Calculated properties

Formula  Symmetry  System  Functional  Remark  Result  experiment
6H-silicon carbide  P6_3mc  +3% (0001) biaxial strain  WC  -  average electron effective mass 0.40 m_0  unstrained SiC (6H, P63mc): electron mass 0.69 m_e
MoSSe  -  two-dimensional (2D) nanosheet, uniaxially strained by +1.2% along a shortest lattice vector  WC  -  calculated direct band gap 1.530 eV  -
gamma-cuprous iodide  F-43m  -  PBEsol+U  -  cell volume per atom 27.0 A^3/atom  volume 27.74 Å³/atom (diffraction)
fcc aluminum  -  -  GGA-PBEsol  doubtful  cell volume per atom 16.2 A^3/atom  volume 16.41 Å³/atom (diffraction)
orthorhombic InGaNSb  Pmc2_1  -1% strain applied along the [001] axis  GGA-PBEsol  -  electronic DOS in a window of about ±0.2 eV centered on the Fermi energy 0.126 states/eV per atom; ΔE vs. the undeformed cell 0.741 meV atom⁻¹; axial stress under uniaxial loading (tensile positive) -1.151 GPa  -
cubic MgNiTi4O8 (magnesium nickel titanium oxide)  F-43m  -  GGA-PBE  doubtful: it includes the strain energy of another functional's geometry  formation enthalpy -2.56 eV atom⁻¹  -
cubic Au-Mn compound AuMn  Pm-3m  -  r²SCAN  not the ground state  B_0 128 GPa  -
monoclinic SnSi2O6  C2  -  GGA-PBEsol  doubtful  directionally averaged hole effective mass (harmonic mean) 3.089 m_0  -
FeSi-type osmium monosilicide  -  -  HSE  -  calculated energy gap 1.18 eV  band gap 0.34 eV (cubic FeSi type, 300 K)
rhombohedral Gd-Y-Pt-Pb compound GdYPt2Pb2  R3m  -  LAK  doubtful: it includes the strain energy of another functional's geometry  formation enthalpy -0.83 eV atom⁻¹  -
hexagonal close-packed palladium  -  hcp (A3) input geometry  PET-OMAD-S (machine-learned potential)  -  cell volume per atom 14.6 A^3/atom  Pd (Fm-3m): volume 14.71 Å³/atom (diffraction)
monoclinic In2Sc3Al3N8 (indium scandium aluminum nitride)  Cm  -  GGA-PBE  -  cell volume per atom 13.4 A^3/atom  -
2H-aluminum nitride  -  -  PET-OMat-S (machine-learned potential)  -  cell volume per atom 10.6 A^3/atom  volume 10.43 Å³/atom (diffraction)
InGaAs2  P3m1  -  r²SCAN  -  B_0 61 GPa  -
NiFe  P2/m  +1.5% shear strain between [100] and [010]  GGA-PBE  -  electronic DOS in a window of about ±0.2 eV centered on the Fermi energy 0.816 states/eV per atom; spin polarization around the Fermi energy -60.02 %; maximum local spin moment 2.651 μ_B; ΔE vs. the undeformed cell 0.717 meV atom⁻¹; shear stress τ 1.330 GPa  unstrained Fe0.5Ni0.5 (alloy, Fm-3m): ordered moment 2.54 μB (single crystal, for Fe, 300 K, disordered, neutron scattering)
tetragonal Mn-Fe-Pd compound MnFePd2  I-4m2  -  WC  -  cell volume per atom 13.6 A^3/atom  -
MgZnSe2  P3m1  -  LDA (VWN)  -  directionally averaged hole effective mass (harmonic mean) 0.307 m_0  -
monoclinic Ge5Si7  Cm  -  GGA-PBEsol  -  directionally averaged hole effective mass (harmonic mean) 0.158 m_0  -
cubic Mn-Fe compound MnFe  Pm-3m  -  optB86b-vdW  -  net spin moment 1.52 μB per atom  -
tetragonal Sr2ZrHfO6 (strontium zirconium hafnium oxide)  I4/m  -3% (110) biaxial strain  PET-OMat-S (machine-learned potential)  -  ΔE vs. the undeformed cell 30.18 meV atom⁻¹; mean in-plane stress σ_∥ (positive = tensile) -12.05 GPa  -
double perovskite Ba2FeWO6  Fm-3m  -  r²SCAN  -  net spin moment 0.40 μB per atom  -
tetragonal Pd-Au compound PdAu3  I4/mmm  +0.75% strain applied along the [001] axis  r²SCAN  -  average transverse strain -0.357 %  -
monoclinic thallium tellurite  C2/m  -  HSE06@PBE  -  calculated energy gap 3.08 eV  -
cubic W-Ni-Cu compound WNi2Cu  Fm-3m  -  PET-OMat-S (machine-learned potential)  -  wavenumber of the lowest-lying optical phonon at the Brillouin zone centre (negative if imaginary) 166.1 cm^-1  -